When scandium aluminum silicide (Sc₂AlSi₂) (Immm) is calculated with GGA-PBEsol, the ρ is 3.35 g/cc and the electronic DOS g(E_F) is 0.50 per eV per atom.
When alpha-GeTe (R3m) (spin-paired calculation) is calculated with r²SCAN+rVV10, the volume is 27.2 Å³/atom. As measured, GeTe (Fm-3m) has a volume of 26.81 Å³/atom (diffraction).
When MgPdGa (Pnma) is calculated with r²SCAN, the ρ is 6.73 g/cc, the ΔE vs. competing phases is -10 meV atom⁻¹, the cohesive energy is 3.48 eV atom⁻¹ and the electronic DOS g(E_F) is 0.29 per eV per atom.
When NaAs₄O₆Br (P-31m) is calculated with r²SCAN+rVV10, the theoretical band-gap energy is 3.50 eV.
When Ag₄TeSeS₆ (Pm) is calculated with GGA-PBEsol, the theoretical band-gap energy is 0.52 eV.
We ran r²SCAN+rVV10 on Na₂Li₂SeS (P-6m2) and found that its bulk modulus K is 33 GPa.
When lead yttrium telluride (PbY₂Te₄) (P2/m) is calculated with r²SCAN+rVV10, the ρ is 6.02 g/cc, the ΔE vs. competing phases is 35 meV atom⁻¹ and the cohesive energy is 4.42 eV atom⁻¹.
We ran r²SCAN+rVV10 on LiZnSiPN4 (Pc) and found that its ΔE_f is -1.03 eV atom⁻¹.
When Zr(SCN)₂S (C2/m) is calculated with r²SCAN+rVV10, the wavenumber of the softest optical phonon is -41 cm-1 and the highest optical phonon frequency for q → 0 including the nonanalytic term is 2177 cm-1.
When Sr₂GeSe₄ (P2₁) is calculated with r²SCAN+rVV10, the pressure derivative of the average refractive index (dn/dP) is 30.44 10⁻³ per GPa, the stress-optical constant C_max is 28.37 per TPa, the highest AO figure of merit for longitudinal acoustic waves is 70.7 10⁻¹⁵ s³/kg and the maximum Brillouin figure of merit n⁷p²/(ρv) is 743 10⁻⁹ m² s/kg.
We ran r²SCAN+rVV10 on K2CuNbSe4 (Fddd) and found that its ΔE_f is -1.09 eV atom⁻¹.
When Na₂Ge₂O₅ (P4/nmm) is calculated with a learned potential, on a structure that the potential relaxed and DFT didn't, the volume after relaxation with a machine-learning interatomic potential instead of DFT is 11.89 Å³/atom, the E_f (MLIP energy and geometry, not DFT-relaxed) is -2.018 eV atom⁻¹ and the MLIP energy above competing phases (MLIP-relaxed structure, no DFT relaxation) is 45 meV atom⁻¹.
When K2Al2Sb2O7 (P-3m1) is calculated with HSE, the theoretical minimum direct energy gap is 4.82 eV, the ρ is 3.57 g/cc and the ΔE vs. competing phases is -50 meV atom⁻¹.
When CaPtSi (P21/c) is calculated with r²SCAN, the theoretical band-gap energy is 0.00 eV.
When ordered Ta₀.₅Nb₂.₅Te₂ (P4mm) is calculated with r²SCAN+rVV10, the ΔE_f is -0.40 eV atom⁻¹.
When yttrium aluminum boride (Y₂₀Al₁₉B₁₈) (P-3m1) is calculated with r²SCAN, the ΔE_f is -0.56 eV atom⁻¹.
We ran HSE on GeP (P6₃/mmc) and found that its theoretical band-gap energy is 0.45 eV. As measured, GeP (C2/m) has a band gap of 0.9 eV.
When rhodium silver hydride (RhAgH₂) (R-3m) is calculated with r²SCAN, the bulk resistivity at room temperature is 7.7 micro-ohm cm.
When strontium yttrium arsenide (Sr₂Y₄As₃) (P-3m1) is calculated with r²SCAN+rVV10, the ΔE_f is -1.16 eV atom⁻¹.
We ran r²SCAN+rVV10 on Sr3Pt2Bi2I (P63/mmc) and found that its theoretical band-gap energy is 0.00 eV.
We ran r²SCAN on LaTiNbO6 (Cc) and found that its volume is 13.2 Å³/atom.
We ran r²SCAN+rVV10 on WOSF (C2) and found that its theoretical band-gap energy is 0.70 eV.
When the K-Ba-Hg-Bi compound K₂BaHgBi₂ (Pmc2₁) is calculated with r²SCAN+rVV10, the spectral width of the hyperbolic region is 0.00 eV, the chroma in the L*a*b* color space is 3, the CIELAB lightness is 69, the a* value is 1, the b* (yellowness/blueness) is 2 and the planar-surface α_s is 61 %.
We ran r²SCAN+rVV10 on yttrium copper telluride (YCu₃Te₃) (R-3) and found that its ρ is 6.72 g/cc, its ΔE vs. competing phases is 45 meV atom⁻¹ and its cohesive energy is 4.06 eV atom⁻¹. Experimentally, YCu3Te3 (trigonal, P-3) has a density of 6.4 g/cm³ (directly measured, not X-ray).
When barium rhodium silicide (BaRh₂Si₂) (I4/mmm) is calculated with GGA-PBEsol, the ρ is 6.73 g/cc and the electronic DOS g(E_F) is 0.26 per eV per atom.
When Y3Sc2Ga3O12 (Ia-3d) is calculated with r²SCAN, the theoretical band-gap energy is 4.38 eV.
We ran r²SCAN on trigonal BaSi2 (P-3m1) and found that its ρ is 4.20 g/cc, its ΔE vs. competing phases is 31 meV atom⁻¹, its cohesive energy is 4.22 eV atom⁻¹ and its electronic DOS g(E_F) is 0.28 per eV per atom. In experiments on it, the density is 4.26 g/cm³ (high-pressure form, EuGe2 type).
When CsPt3TlPb3 (R-3m) is calculated with r²SCAN, the root-mean-square band velocity at E_F is 3.86 10⁵ m/s and the intermediate-to-minimum plasma frequency ratio is 3.0.
We ran r²SCAN on KIO3 (Pna21) (remark: without LO-TO splitting) and found that its highest Γ-point phonon frequency is 805 cm-1.
When lanthanum vanadium antimonide (La₃VSb₅) (P6₃/mcm) is calculated with r²SCAN+rVV10, the maximum local magnetic moment is 2.10 Bohr magnetons, the J_s is 0.08 T, the absolute value of the spin polarization at E_F is 51 % and the ferromagnetic stabilization energy relative to the lowest competing magnetic order is 4 meV per magnetic atom.
We ran GGA-PBEsol on Tl₅Te₂Br (I4/mcm) and found that its ρ is 8.87 g/cc and its electronic DOS g(E_F) is 0.02 per eV per atom.
We ran HSE on barium zinc oxide (BaZnO₂) (P3₁21) and found that its ΔE_f is -2.11 eV atom⁻¹.